First-principles data

DFT (PBE) predicts that monoclinic hafnia (remark: doubtful) has a direction-averaged hole mass m_h (harmonic mean) of 2.667 mₑ. r2SCAN meta-GGA predicts that alpha-vanadium(V) oxide (+1.5% biaxial strain in the (100) plane) has a direction-averaged hole mass m_h (harmonic mean) of 2.921 mₑ, an E(ε) − E(0) of 1.758 meV/atom and an average of the two in-plane principal stresses (tension taken as positive) of 1.773 GPa. DFT (PBE) predicts that monoclinic K6TaNbSe16 (C2, No. 5) (+2% biaxial strain in the (001) plane, other dimensions held) has an E(ε) − E(0) of 2.285 meV/atom and an average of the two in-plane principal stresses (tension taken as positive) of 0.592 GPa. GFN1-xTB (tight binding) predicts that monoclinic Ge3Si3C (Cm, No. 8) (+1% uniaxial strain along [001]) has a DOS within ~0.4 eV of E_F of 0.101 states/eV per atom. MACE-MPA-0 (machine-learned potential) gives cubic scandium nitride (Fm-3m, No. 225) (+2% uniaxial strain along [111]) an E(ε) − E(0) of 5.779 meV/atom and a uniaxial tensile stress (negative in compression) of 8.049 GPa. DFT-LDA predicts that rhombohedral ZrTiC2 (R-3m, No. 166) has a V/N of 11.0 Å³/atom. DFT (PBE) predicts that hexagonal Na3Cl2Br (P-6m2, No. 187) has a V/N of 24.7 Å³/atom. DFT (PBE) gives monoclinic Zn4S3Te (Cm, No. 8) (at 4 GPa) a lattice constant a of 14.48 Å, a unit cell dimension b of 3.908 Å, a cell length c of 6.734 Å, a density ρ of 4.773 g/cm³ and a mean distance to the closest neighbouring atom of 2.358 Å. LAK predicts that tetragonal RuNi6Al (P4/mmm, No. 123) (+1.6% uniaxial strain along [110]) has a DOS within ~0.2 eV of E_F of 0.468 states/eV per atom, a near-E_F spin polarization of -42.91 % and a largest local magnetic moment (spin contribution) of 1.868 μ_B. vdW-DF-cx gives zinc-blende mercury selenide (F-43m, No. 216) (remark: without LO-TO splitting) a highest-frequency Γ mode without LO–TO splitting of 124 cm-1. When HgSe (F-43m) is measured, the highest zone-centre phonon is 133 cm⁻¹ (90 K, Raman scattering). DFT (PBEsol) predicts that RbB3C5 (Amm2) (on the lattice of CsB3C5) has a mean distance to the closest neighbouring atom of 1.660 Å and a ⟨d_NN⟩ (Rb site, 12-fold coordination) of 3.389 Å. PET-OMAD-S (machine-learned potential) gives hexagonal GeSi3 (P-6m2, No. 187) (+0.75% biaxial strain in the (11-20) plane) (remark: without LO-TO splitting) a highest-frequency Γ mode without LO–TO splitting of 485 cm-1. Experiment gives Si0.75Ge0.25 (diamond-type random alloy, Fd-3m) a highest zone-centre phonon of 502 cm⁻¹ (film, 300 K, Raman scattering). DFT (PBEsol) gives tetragonal FeCo2Ni (P4/mmm, No. 123) (+1.2% biaxial strain in the (001) plane) a total magnetic moment per atom of 1.58 Bohr magnetons per atom. PET-OMat-S (machine-learned potential) gives hexagonal cadmium antimonide (P6_3mc, No. 186) a relative total energy (Pbca phase taken as zero) of 191.3 meV/atom. MACE-MPA-0 (machine-learned potential) predicts that monoclinic In2GeSiO7 (Cm, No. 8) (+4.5% shear strain between [001] and [010]) has an E(ε) − E(0) of 5.666 meV/atom and a shear stress component of 3.111 GPa. DFT (PBEsol) predicts that Hf2Mo3C5 (R-3m) (+3% biaxial strain in the (0001) plane) has an out-of-plane strain ε_⊥ for the (0001) orientation of -3.318 %. LAK predicts that tetragonal Ni6MgAlC2 (P4/mmm, No. 123) has a DOS within ~0.2 eV of E_F of 0.535 states/eV per atom. DFT (PBE) gives hexagonal Ti2Nb3N5 (P-6m2, No. 187) (+1.6% biaxial strain in the (0001) plane) a DOS within ~0.2 eV of E_F of 0.499 states/eV per atom, an E(ε) − E(0) of 11.16 meV/atom and an average of the two in-plane principal stresses (tension taken as positive) of 10.21 GPa. DFT (PBE) gives perovskite Ti3AlN (-1.5% uniaxial strain along [110]) an E(ε) − E(0) of 0.582 meV/atom and a uniaxial tensile stress (negative in compression) of -1.882 GPa. DFT (PBE) predicts that monoclinic Mg3CdZn4O8 (Pm, No. 6) (at 6 GPa) has a computed smallest valence-to-conduction band gap at the same k-point of 1.502 eV. rSCAN gives CaIn2 (P63/mmc) a DOS within ~0.4 eV of E_F of 0.150 states/eV per atom. r2SCAN meta-GGA predicts that fcc cobalt has a DOS within ~0.2 eV of E_F of 0.649 states/eV per atom, an average band velocity magnitude at E_F of 5.538 10⁵ m/s, a near-E_F spin polarization of -61.74 % and a largest local magnetic moment (spin contribution) of 2.015 μ_B. As measured, Co (cubic close-packed (fcc), nanocrystalline, Fm-3m) has an ordered moment of 1.8 μB (film, 21.6 nm, for Co, 300 K, SQUID magnetometry). DFT (PBE) predicts that hexagonal Sc5CoSb3 (P6_3/mcm, No. 193) has a near-E_F spin polarization of 4.13 %. DFT (PBEsol) predicts that monoclinic RuNiSi2 (P2_1, No. 4) has a B_0 of 232 GPa. MACE-MPA-0 (machine-learned potential) predicts that AlGaB2N4 (P-42m) has a B_0 of 230 GPa. DFT (PBEsol) gives tetragonal WGeSi (I4mm, No. 107) (+1.12% shear strain between [100] and [001]) a computed E_g of 0.00 eV. AM05 predicts that orthorhombic ZrTaSiGe (Pmm2, No. 25) (at 8 GPa) has a DOS within ~0.2 eV of E_F of 0.430 states/eV per atom. GFN1-xTB (tight binding) predicts that orthorhombic In5P2As2Sb (Imm2, No. 44) has a wavenumber of the lowest-lying optical phonon at the Brillouin zone centre (negative if imaginary) of -25.86 cm-1. DFT (PBEsol) predicts that tetragonal Cs4TiSnCl12 (P4/mmm, No. 123) (at 1 GPa) has a conduction-band effective mass of 2.79 mₑ. MACE-MPA-0 (machine-learned potential) gives tetragonal CaSnTi2O6 (P4/mmm, No. 123) an elastic modulus C44 of 84.55 GPa. SevenNet-0 (machine-learned potential) gives tetragonal Ru2PtCuAl2 (P4mm, No. 99) (remark: not the ground state) a heat of formation of -0.43 eV per atom. DFT (PBEsol) predicts that trigonal TiSiC2 (P3m1, No. 156) has a lattice constant a of 3.172 Å, a cell length c of 15.95 Å, a density ρ of 3.584 g/cm³ and a mean distance to the closest neighbouring atom of 1.933 Å.